Computed values

La2YbAlBr3 (#123)
functional: r²SCAN+rVV10
average volume per atom: 32.1 Å³/atom

Ta4HgSe (#51)
functional: r²SCAN+rVV10
average volume per atom: 18.7 Å³/atom

Cu5As2 (#166)
functional: DFT (r2SCAN)
average volume per atom: 15.6 Å³/atom
expt.: Cu5As2 (Ibam): volume 13.57 Å³/atom (diffraction)

AuIn26As26I (R3m)
functional: HSEsol
average volume per atom: 28.0 Å³/atom

HfTaO3N (#4)
functional: hybrid DFT (HSE06)
average volume per atom: 11.1 Å³/atom

X1-La2SiO5
functional: DFT (r2SCAN)
average volume per atom: 14.7 Å³/atom

Li2Ga5Se8 (#81)
functional: r²SCAN+rVV10
average volume per atom: 24.4 Å³/atom

PbIF (P4/nmm)
functional: vdW-DF3-opt2
average volume per atom: 26.4 Å³/atom
expt.: volume 26.33 Å³/atom (293 K, diffraction)